Simulation summary

crystal & space group & functional & atomic volume [Å^3/atom] & measured \\
\hline
Ho4FeGa12 & No. 229 & DFT-r2SCAN & 18.1 & volume 18.11 Å³/atom (298 K, diffraction) \\
Pt3Cd & Pm-3m & DFT-r2SCAN & 16.0 & - \\
Sc2TiSe4 & No. 12 & DFT-r2SCAN & 22.6 & - \\
Rb3La2CeTe6 & No. 12 & r²SCAN+rVV10 & 40.2 & - \\
Rb3Tb2DyO6 & No. 12 & DFT-r2SCAN & 17.2 & - \\
MgCo4P2 & No. 136 & DFT-r2SCAN & 11.7 & - \\
NaNpVCl6 & No. 163 & r²SCAN+U+rVV10 & 25.7 & - \\
Y5SnS4 & No. 87 & DFT-r2SCAN & 23.0 & - \\
CaPb2US6 & No. 14 & r²SCAN+rVV10 & 25.2 & - \\
MgZnPbAs2 & No. 156 & DFT-r2SCAN & 23.3 & - \\
CuAuCl4 & No. 15 & r²SCAN+rVV10 & 25.1 & - \\
CoGa3 & No. 63 & DFT-r2SCAN & 14.2 & CoGa3 (P42/mnm): volume 15.60 Å³/atom (diffraction) \\
Sc2BiN & No. 129 & DFT-r2SCAN & 19.4 & - \\
Rb2PuO2Br4 & C2/m & r²SCAN+rVV10 & 29.9 & - \\
FrCuCl6 & P-1 & r²SCAN+rVV10 & 29.7 & - \\
MnPtAu2 & P4/mmm & DFT-r2SCAN & 16.2 & - \\
SrCuP2 & No. 42 & DFT-r2SCAN & 19.9 & - \\
C13H13Br3O3 & No. 2 & r²SCAN+rVV10 & 10.8 & - \\
Y3TeI7 & P3m1 & r²SCAN+rVV10 & 40.6 & - \\
Sc6Mg7 & No. 166 & DFT-r2SCAN & 23.7 & - \\
SnSiSe3 & No. 14 & r²SCAN+rVV10 & 27.5 & - \\
YAm2O6 & No. 71 & DFT-r2SCAN & 12.7 & - \\
Ag2WSe4 & No. 121 & r²SCAN+rVV10 & 26.6 & - \\
Sc10RuZn3 & No. 194 & DFT-r2SCAN & 21.1 & - \\
Sr2YZrO6 & No. 14 & DFT-r2SCAN & 14.8 & - \\
Cs2GdHoSe4 & No. 164 & r²SCAN+rVV10 & 32.0 & - \\
Sc12Ni6Ga & No. 204 & DFT-r2SCAN & 18.9 & - \\
PuGeF7 & No. 4 & r²SCAN+U & 14.5 & - \\
Na4Mn2(P2O7)F6 & No. 13 & r²SCAN+U & 12.1 & volume 12.12 Å³/atom (100 K, diffraction) \\
Mn2RhAu & No. 47 & DFT-r2SCAN & 14.9 & - \\
Sr3TaP4 & No. 62 & r²SCAN+rVV10 & 25.7 & - \\
Ta4W5Mo4 & No. 12 & DFT-r2SCAN & 16.4 & - \\